Task: estimate the r2SCAN meta-GGA result for YGa3O6 (R3).
Answer: shear modulus (Hill average) 77.57 GPa, Young's modulus (Hill average) 204.9 GPa, highest zone-centre vibration of the computed cell 685.9 cm⁻¹, energy of mixing from Ga2O3 and Y2O3 in the R-3c structure 47.23 meV/atom, Poisson's ratio (Hill average) 0.321 and longitudinal speed of sound in a polycrystal 6.931 km/s

Q: What does MACE-MPA-0 (machine-learned potential) give for BaAgZn2 (Fm-3m) (remark: without LO-TO splitting)?
A: The highest zone-center phonon is 125 cm⁻¹.

Q: What does optB88-vdW give for LaAuSe2 (Pnnm)?
A: The volume is 28.5 Å³ per atom.

Task: estimate the MACE-MPA-0 (machine-learned potential) result for alpha-SnS (Pnma) (-1.5% biaxial strain in the (001) plane).
Answer: volume 25.8 Å³ per atom
Experiment gives unstrained SnS (Pnma) a volume of 24.54 Å³/atom (diffraction).

Task: estimate the AM05 result for W2MoSiC4 (P3m1).
Answer: volume 11.9 Å³ per atom

Q: What does PBEsol+DMFT give for V3Cr2 (Fmmm)?
A: The largest lasting moment of a d shell in the paramagnet is 0.252 μB, the largest instantaneous moment of a d shell is 1.960 μB and the mass enhancement of the quasiparticles is 1.271.

Task: estimate the DFT (PBEsol) result for MnP-type PdSi (Pnma) ((001)-plane biaxial strain: -3%, cell clamped out of plane) (remark: without LO-TO splitting).
Answer: highest zone-center phonon 418 cm⁻¹

Q: What does DFT (PBEsol) give for ThCr2Si2-type SrRh2As2?
A: The formation energy is -0.81 eV per atom.